Simulation summary

| Compound | Space group | Functional | Volume [Å³ per atom] | measured |
|---|---|---|---|---|
| NiAs-type NiTe | P63/mmc | DFT (r2SCAN) | 18.3 | volume 18.15 Å³/atom (diffraction) |